Computed values

| crystal | symmetry | system | theory | remark | result | expt. |
|---|---|---|---|---|---|---|
| CdMnS2 | Cm | - | GGA-PBE | - | largest spin moment on one atom 4.185 μB | - |
| NaScMn2O4 | P4/nmm | - | PBE+U | - | largest spin moment on one atom 4.500 μB | - |
| lead iron niobium oxide Pb$_{2}$FeNbO$_{6}$ | Pmm2 | spins alternating (001) planes | PBEsol+U | - | largest spin moment on one atom 4.103 μB | PbFe0.5Nb0.5O3 (alloy, rhombohedral perovskite, R3): ordered moment = 2.55 μB (polycrystal, for Fe, 4.2 K, neutron diffraction) |
| shandite Co$_{3}$Sn$_{2}$S$_{2}$ | - | -1% biaxial strain in the (0001) plane | PBE+rVV10L+U | - | largest spin moment on one atom 1.151 μB | unstrained Co3Sn2S2 (rhombohedral shandite, R-3m): ordered moment = 0.3 μB (for Co, earlier transport measurements as cited) |
| β-manganese dioxide | P4$_{2}$/mnm | - | r2SCAN meta-GGA | - | largest spin moment on one atom 2.680 μB | ordered moment = 2.34 μB (for Mn) |
| Mn1 O3 P1 | C2/m | - | rSCAN | - | largest spin moment on one atom 4.250 μB | - |
| O12 Sb1 V7 | C2/m | - | PBE+U | - | largest spin moment on one atom 1.970 μB | - |
| Hf5FeBi3 | P63/mcm | - | GGA-PBE | - | largest spin moment on one atom 0.000 μB | - |
| InSbNi2O6 | R3 | +2% biaxial strain in the (0001) plane | GGA-PBEsol | - | largest spin moment on one atom 1.399 μB; energy relative to the unstrained cell 7.611 meV/atom; mean in-plane stress, positive in tension 5.551 GPa | unstrained InSbNi2O6 (trigonal corundum-related Ni3TeO6 type, R3): ordered moment = 1.89 μB (for Ni, 1.7 K, neutron powder diffraction) |
| barium copper cobalt oxide Ba$_{2}$CuCo$_{2}$O$_{5}$ | Immm | - | r2SCAN meta-GGA | - | largest spin moment on one atom 2.490 μB | - |
| titanium vanadium niobium oxide TiV$_{2}$NbO$_{8}$ | Cmmm | -1.2% biaxial strain in the (100) plane | HSE06 hybrid DFT | - | largest spin moment on one atom 1.151 μB | - |
| chromium tribromide | - | nanosheet, +1.5% biaxial strain in its plane | r²SCAN+rVV10 | - | largest spin moment on one atom 3.021 μB | - |
| vacancy-ordered double perovskite Cs2MoCl6 | Fm-3m | - | GGA-PBE | doubtful | largest spin moment on one atom 1.337 μB | - |
| CsCoSi3O8 | C2 | - | r2SCAN meta-GGA | - | largest spin moment on one atom 3.040 μB | - |
| lithium lead nickel fluoride LiPbNiF$_{6}$ | P-31c | - | PBE+U | - | largest spin moment on one atom 1.800 μB | - |
| europium yttrium rhenium carbide EuY$_{2}$ReC$_{7}$ | Cmcm | - | PBE+U | - | largest spin moment on one atom 6.760 μB | - |
| MnNiF4 | Cmmm | - | LDA+U | not the ground state | largest spin moment on one atom 4.673 μB | - |
| MnS | Cmc21 | +1.5% uniaxial strain along [100] | HSE06 hybrid DFT | - | largest spin moment on one atom 4.327 μB | unstrained MnS (α, Fm-3m): ordered moment = 5 μB (for Mn, low temperature, neutron diffraction) |
| intermetallic Eu$_{2}$CdZn | P4/mmm | at 1 GPa | LDA (VWN) | - | largest spin moment on one atom 6.739 μB | - |
| Ba2Mn2Sb3Bi | Immm | +1.5% biaxial strain in the (001) plane | GGA-PBE | - | largest spin moment on one atom 3.815 μB; energy relative to the unstrained cell 3.086 meV/atom; mean in-plane stress, positive in tension 1.065 GPa | - |
| barium manganese antimonide BaMnSb$_{2}$ | I4/mmm | - | rSCAN | - | largest spin moment on one atom 4.008 μB | ordered moment = 3.95 μB (for Mn, at 4 K, by neutron diffraction, on a single crystal) |
| SrNiCr3O8 | R-3m | - | PBE+U | - | largest spin moment on one atom 2.190 μB | - |
| orthorhombic chromium vanadate | Cmcm | - | GGA-PBEsol | - | largest spin moment on one atom 2.707 μB | ordered moment = 2.1 μB (powder, for Cr, 4.2 K, low-resolution neutron diffraction) |
| cubic SrVO$_{3}$ | Pm-3m | spins ferromagnetic | HSE06 hybrid DFT | doubtful | largest spin moment on one atom 0.868 μB | - |